monoclinic Na2Ga2OSe3 (C2) was studied in SevenNet-0 (machine-learned potential), where its heat of formation equals -1.10 eV atom⁻¹.

RbBrCl2 (R-3m) was studied in PBEsol, where its crystal density equals 3.323 g/cm3, its mean nearest-neighbour distance equals 2.645 Å, its lattice parameter along the a axis equals 5.941 Å, its c equals 11.59 Å and its Rb-site bond length averaged over the 8 nearest neighbours equals 3.446 Å.

Within HISS, CoNi3 (R-3m) (+1.6% biaxial strain in the (0001) plane) (remark: doubtful: it relaxed to a cell whose proportions differ from the given one's by over 8%) is found to have a volume per atom of 12.7 Å³ per atom.

CaRu2Al3 (P4/mmm) was studied in HSE06, where its volume per atom equals 16.3 Å³ per atom.

Within r2SCAN, Li4CuNBrCl (Imm2) (+1% biaxial strain in the (010) plane, other dimensions held) is found to have a calculated smallest direct gap of 1.564 eV.

Within r2SCAN+D4, orthorhombic RbAgH2I4 (I222) is found to have a heat of formation of -0.67 eV atom⁻¹.

Within PET-OMat-S (machine-learned potential), orthorhombic AlBP2 (Pmn2_1) is found to have a heat of formation of -0.29 eV atom⁻¹.

orthorhombic V4WOs (Cmmm) was studied in r2SCAN (remark: without LO-TO splitting), where its highest-frequency Γ mode without LO–TO splitting equals 349 cm⁻¹.

tetragonal diruthenium trisilicide (I4/mmm) (keeping the Ru2Al3 lattice) was studied in MACE-MPA-0 (machine-learned potential), where its lowest zone-centre optic mode frequency (negative when imaginary) equals 59.76 cm⁻¹.

rhombohedral Ti3Se (R-3c) was studied in r2SCAN, where its volume per atom equals 18.7 Å³ per atom.

Within PBEsol, tetragonal SnSiSe4 (I-4) is found to have a heat of formation of -0.35 eV atom⁻¹.

Within MS1, cubic MgTiRhGa (F-43m) is found to have a directionally averaged hole effective mass (harmonic mean) of 0.824 m0.

Within PBEsol+SOC, tetragonal Ti4CuGa (I422) is found to have a calculated VBM–CBM gap of 0.00 eV.

trigonal AuGeBi (P3m1) was studied in TPSS, where its calculated VBM–CBM gap equals 0.00 eV.

hexagonal Ti6ZnSb2 (P-62m) was studied in HSE06, where its calculated VBM–CBM gap equals 0.00 eV.

Within LDA, hexagonal molybdenum monophosphide ([0001]–[11-20] shear strain: +4.5%) is found to have a D(E) averaged from about 0.2 eV below to about 0.2 eV above E_F of 0.380 states/eV per atom, an average band velocity magnitude at E_F of 6.323 10⁵ m/s, a direction-averaged Drude plasma frequency of 5.581 eV, a direction-averaged resistivity scaling figure of merit (ρ_0λ) of 11.07 10⁻¹⁶ Ω m², a strain energy of 16.27 meV atom⁻¹ and a shear stress τ of 8.312 GPa.

orthorhombic CdZnSe2 (Pmc2_1) was studied in HSE06 (remark: without LO-TO splitting), where its highest-frequency Γ mode without LO–TO splitting equals 210 cm⁻¹.

orthorhombic Cu2Ag3 (Immm) was studied in EAM (force field), where its lowest zone-centre optic mode frequency (negative when imaginary) equals 61.20 cm⁻¹.

Within TPSS, MnAu2 (I4/mmm) (remark: doubtful: it includes the strain energy of another functional's geometry) is found to have a heat of formation of -0.13 eV atom⁻¹.

Within AM05, TiCoAl (I4mm) is found to have a volume per atom of 13.2 Å³ per atom.

Within PBEsol, rhombohedral YTaN2 (R-3m) is found to have a lowest zone-centre optic mode frequency (negative when imaginary) of 128.8 cm⁻¹, a phonon-limited in-plane resistivity ρ_ab at 300 K of 32.22 μΩ cm, an e-ph resistivity at 300 K (I ∥ c) of 43.40 μΩ cm, a λ_e-ph of 0.964 and a mean free path l_e of conduction electrons at 300 K of 2.989 nm.

alpha-Ta2C (P-3m1) was studied in PET-MAD-S 1.6 (machine-learned potential), where its volume per atom equals 13.8 Å³ per atom. When Ta2C (P-3m1) is measured, the volume is 13.77 Å³/atom (293 K, diffraction).

tetragonal Ti3VIn2 (P4/mmm) (pressurized to 10 GPa) was studied in HSE06 (remark: without LO-TO splitting), where its highest-frequency Γ mode without LO–TO splitting equals 312 cm⁻¹.

Fr2CuAgTiTe4 (C222) was studied in r2SCAN (remark: doubtful), where its directionally averaged hole effective mass (harmonic mean) equals 1.024 m0.